Simulation summary

crystal	space group	system	lab value	method	remark	calculated smallest direct gap [eV]
R-niobium pentoxide	C2/m	-	Nb2O5 (orthorhombic T-phase, Pbam): band gap 3.42 eV (powder, UV-vis spectroscopy)	HSE06@PBE	-	4.895
HfSSe	P3m1	2D form, layer number N = 1	-	GGA-PBEsol	-	1.585
1T-hafnium diselenide	-	2D form, 2 layers thick	bulk HfSe2 (1T, P-3m1): smallest direct gap 2.02 eV (reflectivity)	HSE06@PBE	-	2.369
yttrium scandium indium nitride (YScInN3)	Imm2	(0 1 0) slab, slab thickness = 7.1 Å	-	GGA-PBE	-	1.384
cubic sodium bismuthide	-	-	Na3Bi (monolayer (single triple layer), (001) oriented, P63/mmc): band gap 0.44 eV (monolayer, film, 5 K, scanning tunnelling spectroscopy)	HSE	doubtful: the gap is so narrow that the bands may be crossed or inverted	0.130
cubic CsO4Cl	-	(0 0 1) slab, slab thickness = 4.0 Å	-	PBE0@PBE	-	7.858
HgCd2S2Se	P3m1	(11-20) surface, 4.3 Å film	-	HSE	-	2.610
MgZnO2	Pmn21	(100) surface, 8.3 Å film	MgZnO2 (alloy, P63mc): band gap 4.5 eV (film)	GGA-PBE	-	2.165
wurtzite AlP	P63mc	(10-10) surface, 10.0 Å film	bulk AlP (zincblende, F-43m): smallest direct gap 3.63 eV (at zone centre, extrapolated to 0 K)	HSE06@PBE	-	2.743
monoclinic zirconia	P21/c	(0 1 0) slab, slab thickness = 5.2 Å	bulk ZrO2 (monoclinic, P21/c): smallest direct gap 5.3 eV (electron energy loss spectroscopy)	HSE06@PBE	-	3.694
Ta2O5 (tantalum pentoxide)	Cmmm	(0 1 0) slab, slab thickness = 6.6 Å	bulk Ta2O5 (Amm2): band gap 4.0 eV (powder, diffuse reflectance)	HSE06@PBE	-	4.812
Sn4Pb2Se3Te3	P2/m	(1 1 0) slab, slab thickness = 3.8 Å	-	r²SCAN	-	0.522
BiSn2Sb3Te8	Pm	2D form, layer number N = 1	-	PBE0@PBE	-	1.583
cubic lithium sulfide	-	(1 1 1) slab, slab thickness = 16.4 Å	-	GGA-PBEsol	-	3.564
Ga2SeS	P-3m1	2D form, 4 layers thick	-	PBE+D3(BJ)	-	1.466
zinc-blende ZnO	-	(1 1 0) slab, slab thickness = 6.5 Å	bulk ZnO (zinc blende, F-43m): band gap 3.27 eV	GGA-PBE	-	1.360
La2O2Se	P-3m1	(11-20) surface, 6.1 Å film	-	GGA-PBEsol	-	2.089
Te5Se	C2	(1 0 0) slab, slab thickness = 11.8 Å	-	HSE	-	1.179
vacancy-ordered double perovskite rubidium hexachlorostannate	-	(1 1 1) slab, slab thickness = 5.8 Å	bulk Rb2SnCl6 (Fm-3m): optical gap 4.42 eV (powder, diffuse reflectance)	r²SCAN	-	3.473
rock-salt calcium selenide	Fm-3m	(0 0 1) slab, slab thickness = 14.7 Å	bulk CaSe (NaCl structure, Fm-3m): smallest direct gap 4.9 eV (2 K, at X)	GGA-PBE	-	2.180
2H ε-gallium selenide	-	2D form, 3 layers thick	bulk GaSe (2H epsilon layered hexagonal, P-6m2): smallest direct gap 2.02 eV (300 K, optical absorption)	HSE06@PBE	-	1.943
Sn3S2Se4	Cm	-	-	HSE06@PBE	-	1.289
strontium hafnium tin oxide (Sr2HfSnO6)	I4/m	-	-	HSE06@PBE	-	6.007
FeSi (iron monosilicide)	-	film with its surfaces parallel to the (001) planes, around 9 angstroms thick, outermost iron swapped out for palladium	-	GGA-PBEsol	doubtful: the gap is so narrow that the bands may be crossed or inverted	0.200
SnS2	I-42d	(110) surface, 6.1 Å film	bulk SnS2 (P-3m1): smallest direct gap 2.88 eV (optical measurement)	HSE06@PBE	-	2.062
hexagonal germanium dioxide	-	(0001) slab, slab thickness = 9.6 Å	bulk GeO2 (hexagonal, quartz type, P3121): band gap 6.6 eV	GGA-PBEsol	-	3.532
SnGeBi4Te8	C2/m	-	-	HSE06@PBE	-	0.691
wurtzite indium nitride	P63mc	(10-10) slab, slab thickness = 12.2 Å	bulk InN (P63mc): band gap 0.7 eV (photoluminescence)	HSE	-	0.933
In2CS	R3m	(11-20) surface, 3.8 Å film	-	DFT-LDA	-	1.419
2H-gallium arsenide	-	(10-10) slab, slab thickness = 10.4 Å	bulk GaAs (F-43m): band gap 1.43 eV (bulk)	GGA-PBEsol	-	0.986
Ca2SnO4	Pbam	-	band gap 5.05 eV	GGA-PBEsol	-	2.842
scandium gallium oxide (ScGaO3)	Pnma	(0 0 1) slab, slab thickness = 10.0 Å	-	HSEsol	-	4.407